triclinic CoLi2O4Ti in P-1 by LDA+U → largest local magnetic moment (spin contribution) 2.612 Bohr magnetons
trigonal Mo2ReS6 in P3m1, pressurized to 1 GPa by r²SCAN+rVV10 (remark: doubtful) → largest local magnetic moment (spin contribution) 0.781 Bohr magnetons
rhombohedral Bi2MnTe4 in R-3m by DFT (LDA) → largest local magnetic moment (spin contribution) 4.615 Bohr magnetons; vs expt.: ordered moment 4.04 μB (for Mn, 10 K, neutron powder diffraction)
rhombohedral CdMnTe2 in R3m by DFT-r2SCAN (remark: not the ground state) → largest local magnetic moment (spin contribution) 4.343 Bohr magnetons
trigonal F6MgMnSr in P-31c by DFT-r2SCAN → largest local magnetic moment (spin contribution) 4.620 Bohr magnetons
CdMnSe2 in Cm by LAK → largest local magnetic moment (spin contribution) 4.356 Bohr magnetons
GdPdSi3 in P2/m by PBE+U → largest local magnetic moment (spin contribution) 6.910 Bohr magnetons
Pr2O3 in P-3m1, +0.5% uniaxial strain along [0001] by DFT-HSE06 → largest local magnetic moment (spin contribution) 1.892 Bohr magnetons
LiVF4 in I41md, +3.6% biaxial strain in the (100) plane by DFT-PBE → largest local magnetic moment (spin contribution) 1.908 Bohr magnetons
monoclinic Ag2O8SnV3 in Cc by PBE+U → largest local magnetic moment (spin contribution) 1.890 Bohr magnetons
Ruddlesden-Popper Mn2O7Sr3 by DFT-r2SCAN → largest local magnetic moment (spin contribution) 2.737 Bohr magnetons
FeCo2Ni in P4/mmm, -2% uniaxial strain along [100] by DFT (LDA) → largest local magnetic moment (spin contribution) 2.397 Bohr magnetons, energy relative to the unstrained structure 2.136 meV/atom, uniaxial stress (tension positive) -3.472 GPa
monoclinic LiMoO8P2 in P2_1/c, uniaxial strain ∥ [100]: -4.5%, transverse dimensions constant by DFT (LDA) → largest local magnetic moment (spin contribution) 0.762 Bohr magnetons
tetragonal CoFe2Mn2Ni3 in P4mm, pressurized to 10 GPa by DFT-PBEsol → largest local magnetic moment (spin contribution) 2.206 Bohr magnetons
HfVO4 in P21/c by DFT-PBEsol → largest local magnetic moment (spin contribution) 0.972 Bohr magnetons
MnPS3, sheet, -0.75% equibiaxial in-plane strain by DFT-PBE → largest local magnetic moment (spin contribution) 4.204 Bohr magnetons, energy relative to the unstrained structure 1.217 meV/atom, mean in-plane stress (σ_xx + σ_yy)/2 (negative in compression) -0.626 N/m